rhombohedral ordered NaTa₀.₅Nb₀.₅O₃ in R3, +1.5% biaxial strain in the (0001) plane, other dimensions held by GGA-PBE (remark: without LO-TO splitting) → maximum zone-center phonon frequency (no LO-TO splitting) 752 cm-1
rhombohedral Pt₃CoAl₄ in R3 by GGA-PBEsol → V/N 13.8 Å³ per atom
tetragonal scandium orthoaluminate in I4/mcm, at 4 GPa by PET-OMAD-S (machine-learned potential) → V/N 9.2 Å³ per atom; vs measured: ScAlO3 (Pnma) at ambient pressure: volume = 9.30 Å³/atom (283 K, diffraction)
orthorhombic Ag₃AuCu₂Sn₂ in Amm2 by GGA-PBEsol → a 4.597 angstrom, unit-cell parameter b 5.918 angstrom, lattice constant c 9.947 angstrom, density 10.86 g/cm³, mean nearest-neighbour (NN) spacing 2.770 angstrom, shortest Ag–neighbor distance in the first coordination shell 2.776 angstrom